Simulation summary

According to DFT-PBE, hexagonal zirconium(III) nitride (space group No. 194) (started as NiAs type) (remark: doubtful: it includes the strain energy of another functional's geometry) has a formation energy of -1.40 eV/atom. Measurements on ZrN (Fm-3m) find a formation enthalpy of -87 kcal/mol (298 K).
At the DFT-PBE level, TaNb4C5 (space group C2/m) shows a formation energy of -0.64 eV/atom.
According to PBE+U, orthorhombic Co6Eu3Sn5 (space group No. 71) has a formation energy of -0.22 eV/atom.
At the MACE-MPA-0 (machine-learned potential) level, trigonal C13Si3 (space group No. 156) shows a formation energy of 0.29 eV/atom.
According to DFT-PBEsol, tetragonal BaCo2P2 (space group No. 139) has a formation energy of -0.89 eV/atom.
At the PBE+D3(BJ) level, monoclinic PtS4Zr (space group No. 10) shows a formation energy of -0.96 eV/atom.
At the DFT-r2SCAN level, monoclinic CoIr2NiSi4 (space group No. 6) (remark: doubtful: it includes the strain energy of another functional's geometry) shows a formation energy of -0.61 eV/atom.
At the MACE-MPA-0 (machine-learned potential) level, orthorhombic C2CoLu2Pt (space group No. 47) shows a formation energy of -0.47 eV/atom.
According to PET-OMat-S (machine-learned potential), trigonal C6PbSi5 (space group No. 157) has a formation energy of 0.08 eV/atom.
At the DFT-r2SCAN level, tetragonal magnesium metaniobate (space group No. 136) (remark: doubtful: it includes the strain energy of another functional's geometry) shows a formation energy of -2.86 eV/atom. When MgNb2O6 (Pbcn) is measured, the formation enthalpy is -2576 kJ/mol (powder, DSC heat of reaction of MgO with Nb2O5).
At the DFT-PBEsol level, hexagonal Ag3Au (space group No. 194) shows a formation energy of -0.04 eV/atom.
At the PBE+D3(BJ) level, tetragonal Al5As2Sb3 (space group No. 119) shows a formation energy of -0.20 eV/atom.
According to PBEsol+D3, trigonal Al3AsPSb (space group No. 156) has a formation energy of -0.32 eV/atom.
According to PET-OMat-S (machine-learned potential), hexagonal GaP3Ti2 (space group No. 187) has a formation energy of -0.67 eV/atom.
At the LAK level, monoclinic Si2TaZr (space group No. 11) (remark: doubtful: it includes the strain energy of another functional's geometry) shows a formation energy of -0.61 eV/atom.
At the DFT-PBE level, orthorhombic HfO8SiZr2 (space group No. 35) shows a formation energy of -3.15 eV/atom.
According to PET-OMat-S (machine-learned potential), YBi2Pb (space group P4/mmm) has a formation energy of -0.34 eV/atom.
At the SevenNet-0 (machine-learned potential) level, orthorhombic MgO4Zn3 (space group No. 26) (Pmc21 order with 42% unlike pairs) shows a formation energy of -1.77 eV/atom.
According to rev-vdW-DF2, B2NSb (space group P-6m2) has a formation energy of 1.59 eV/atom.
According to DFT-r2SCAN, orthorhombic HfO8TiZr2 (space group No. 25) (remark: doubtful: it includes the strain energy of another functional's geometry) has a formation energy of -3.62 eV/atom.
At the rVV10 level, hexagonal BGaSb2 (space group No. 187) shows a formation energy of 0.88 eV/atom.
At the TPSS level, tetragonal AlCoRuSn (space group No. 99) (remark: doubtful: it includes the strain energy of another functional's geometry) shows a formation energy of -0.32 eV/atom.
At the DFT-r2SCAN level, L12 Ir3Ta (space group No. 221) shows a formation energy of -0.75 eV/atom.
According to DFT-PBEsol, trigonal Ba3O9Sn2Zr (space group No. 164) (remark: doubtful: it includes the strain energy of another functional's geometry) has a formation energy of -2.71 eV/atom.
At the DFT-PBEsol level, orthorhombic InN4Sc2Y (space group No. 66) shows a formation energy of -1.43 eV/atom.
At the DFT-PBE level, monoclinic AlAs3Ga2N6 (space group No. 8) shows a formation energy of -0.19 eV/atom.
According to DFT-PBEsol, Pb2SrTi3O9 (space group Amm2) has a formation energy of -2.70 eV/atom.
According to DFT-PBE, Pb3SnTi2O9 (space group P4mm) has a formation energy of -1.99 eV/atom.
According to MACE-MPA-0 (machine-learned potential), rhombohedral BiRbS2 (space group No. 166) has a formation energy of -0.79 eV/atom.
At the PET-OMat-S (machine-learned potential) level, rhombohedral Al2As5Ga2In (space group No. 160) shows a formation energy of -0.35 eV/atom.
At the SevenNet-l3i5+D3(BJ) (machine-learned potential) level, tetragonal BiH5Li2 (space group No. 87) (remark: doubtful: it relaxed to a cell whose proportions differ from the given one's by over 8%) shows a formation energy of 0.18 eV/atom.
According to MACE-MPA-0 (machine-learned potential), rhombohedral LiSbTe2 (space group No. 166) has a formation energy of -0.46 eV/atom.